Computed values

compound; space group; case; functional; remark; result; experimental value
hexagonal TiTaAlC; P6_3mc; -; GGA-PBEsol; -; intrinsic resistivity at 300 K 15 μΩ-cm; -
orthorhombic Sc8In2AlGa; Imm2; -; PET-MAD-S 1.6 (machine-learned potential); -; "shear sound speed (polycrystalline) 3.036 km/s; θD from elastic constants 358.3 K"; -
trigonal ZrSSe; P3m1; +2% biaxial strain in the (0001) plane; HSE06+D3(BJ); -; theoretical minimum vertical band gap 1.983 eV; -
beta-silicon nitride; P6_3/m; +3.38% shear strain between [0001] and [11-20]; DFT-LDA; without LO-TO splitting; highest Γ-point phonon frequency 1056 cm⁻¹; unstrained Si3N4 (P63/m): highest zone-centre phonon = 1047 cm⁻¹ (Raman)
rhombohedral AlGa3Sb3P; R3m; -; TASK; -; effective mass of electrons 0.17 m₀; -
tetragonal CsLiTe; P4/nmm; -; PET-OMAD-S (machine-learned potential); -; formation energy -1.1 eV/atom; -
SbAsN6; R3; -; BLYP+D3(BJ)+SOC; -; theoretical minimum vertical band gap 0.888 eV; -
tetragonal LiLa2AuO2Se2; P-4m2; -; r2SCAN+D3(BJ)-ATM; -; formation energy -2.4 eV/atom; -
tetragonal Ba4PBiO; I4mm; +0.75% shear strain between [100] and [001]; r²SCAN; without LO-TO splitting; highest Γ-point phonon frequency 281 cm⁻¹; -
α-zinc pyrovanadate; -; -1% uniaxial strain along [001]; SevenNet-0+D3(BJ) (machine-learned potential); -; cell volume per atom 13 Å3/atom; unstrained Zn2V2O7 (C2/m): volume = 12.71 Å³/atom (diffraction)
Ca2CuO2F2; I4/mmm; -; HSE; -; minimum optical phonon frequency ω_min at the Γ point (imaginary modes negative) -115.1 cm⁻¹; -
orthorhombic InGa3AlN5; Imm2; -; PET-OMat-S (machine-learned potential); -; "minimum optical phonon frequency ω_min at the Γ point (imaginary modes negative) 99.16 cm⁻¹; lattice thermal conductivity at room temperature, averaged over x, y and z 61.07 W/m·K; average lattice thermal conductivity of the isotopically pure crystal at room temperature 65.44 W/m·K"; -
tetragonal In3P2Sb; I-4m2; -; GGA-PBEsol; without LO-TO splitting; highest Γ-point phonon frequency 299 cm⁻¹; In3P2Sb (alloy, F-43m): highest zone-centre phonon = 295 cm⁻¹ (film, room-temperature Raman scattering)
tetragonal NbCuRhAl; P4mm; -; GGA-PBEsol; -; compression modulus 190 GPa; -
Ge5C; P-3m1; -; GGA-PBEsol; without LO-TO splitting; highest Γ-point phonon frequency 615 cm⁻¹; -
tetragonal Cu3WAs2; P-4m2; -; r2SCAN+rVV10; -; formation energy 0.1 eV/atom; -
orthorhombic Ti2Co2Cu; Immm; -; vdW-DF3-opt1; -; electronic DOS in a window of about ±0.2 eV centered on the Fermi energy 1.033 states/eV per atom; -
trigonal GeSi2; P-3m1; at 0.5 GPa; Tersoff (force field); -; cell volume per atom 21 Å3/atom; -
SrYZn4; Immm; -; r²SCAN; -; minimum optical phonon frequency ω_min at the Γ point (imaginary modes negative) -35.81 cm⁻¹; -
tetragonal Sr2MnSeO6; I4/m; -; PBEsol+DMFT; not the ground state; "largest screened d-shell local moment in the paramagnetic phase 3.172 μ_B; largest unscreened (instantaneous) d-shell local moment 3.371 μ_B"; -
hexagonal boron nitride (BN); P6_3/mmc; started as NiAs type; rev-vdW-DF2; -; formation energy 0.4 eV/atom; BN (phase not stated): formation enthalpy = -254.4 kJ/mol (298 K)
orthorhombic La2Fe2MnRhSi4; C222; -; optB88-vdW; -; net magnetization 0.1 μ_B/atom; -
rhombohedral Ba3PtAu2Sb3; R32; -; SCAN+rVV10; -; electronic DOS in a window of about ±0.2 eV centered on the Fermi energy 0.202 states/eV per atom; -
Ti2Pt2Ag2InAl; P-4m2; -; GGA-PBEsol; -; "C33 174.5 GPa; C44 76.26 GPa; Poisson's ratio (Hill) 0.392; longitudinal sound velocity vl (polycrystalline) 4.392 km/s; shear sound speed (polycrystalline) 1.855 km/s; θD from elastic constants 247.3 K"; -